Calculated properties

ScHf5N6 (space group C2/m), (131) surface; r²SCAN; work function Φ 1.98 eV
TiTa8 (space group I4/mmm, No. 139), (301) face; r²SCAN; work function Φ 4.77 eV
Er3ZrN4 (space group Cmmm, No. 65), (201) face; r²SCAN; work function Φ 1.93 eV
NdRuBr (space group C2/m, No. 12), (001) face; r2SCAN+rVV10; work function Φ 4.72 eV
K2NiF4-type Sr2VO4, (001) face; r²SCAN; work function Φ 1.98 eV
ZrTi2C3 (space group P-3m1, No. 164), (10-12) face; r²SCAN; work function Φ 4.35 eV
La2Au2Cd (space group P4/mbm, No. 127), (100) face; r²SCAN; work function Φ 3.60 eV
B2 NiAl (space group Pm-3m), (211) surface, no spin; r²SCAN; work function Φ 4.68 eV [lab value: NiAl (CsCl structure (B2), Pm-3m): work function 4.81 eV ((110) face, photoemission low-energy cutoff)]